Q: What does DFT (LDA) give for BaO (space group F-43m)?
A: The volume is 24.4 Å3/atom.

Task: estimate the PET-OMat-S+D3(BJ) (machine-learned potential) result for wurtzite InP (space group P63mc).
Answer: volume 25.6 Å3/atom
In experiments on InP (F-43m), the volume is 25.27 Å³/atom (diffraction).

Task: estimate the DFT-PBEsol result for PdIn4 (space group P4/nbm).
Answer: volume 22.9 Å3/atom

Task: estimate the PET-OMat-S (machine-learned potential) result for Sc8Ir4ZnIn (space group C2/m).
Answer: volume 19.8 Å3/atom

Q: What does DFT-PBEsol give for RbNaCuP (space group P2_1/m)?
A: The volume is 25.3 Å3/atom.

Task: estimate the DFT-r2SCAN result for Pt4NiAlCo4 (space group Cmmm).
Answer: volume 13.1 Å3/atom

Q: What does DFT-PBEsol give for Zr3CoBi (space group P2_1/m)?
A: The volume is 20.6 Å3/atom.

Task: estimate the DFT-r2SCAN result for PbSn3Te4 (space group Cmmm).
Answer: volume 33.0 Å3/atom

Task: estimate the r²SCAN+D3(BJ) result for InGa3Sb4Se4Te8 (space group Pm).
Answer: volume 29.0 Å3/atom

Task: estimate the PET-OMAD-S (machine-learned potential) result for HfNb2Ga2 (space group P4/mbm).
Answer: volume 17.1 Å3/atom

Task: estimate the DFT-r2SCAN result for BaThSb2 (space group R-3m).
Answer: volume 38.1 Å3/atom

Q: What does DFT-PBEsol give for Mg4PdAl (space group I422)?
A: The volume is 19.4 Å3/atom.

Task: estimate the r²SCAN-L result for HfTiZr6Pd4 (space group I4mm).
Answer: volume 19.6 Å3/atom

Task: estimate the DFT-PBEsol result for RhNi4 (space group I4/mmm).
Answer: volume 11.1 Å3/atom

Q: What does HISS give for MnPt4Zn3 (space group Pmmm)?
A: The volume is 14.4 Å3/atom.

Q: What does DFT-HSE06 give for Ga2Al3As3Sb2 (space group Imm2)?
A: The volume is 25.4 Å3/atom.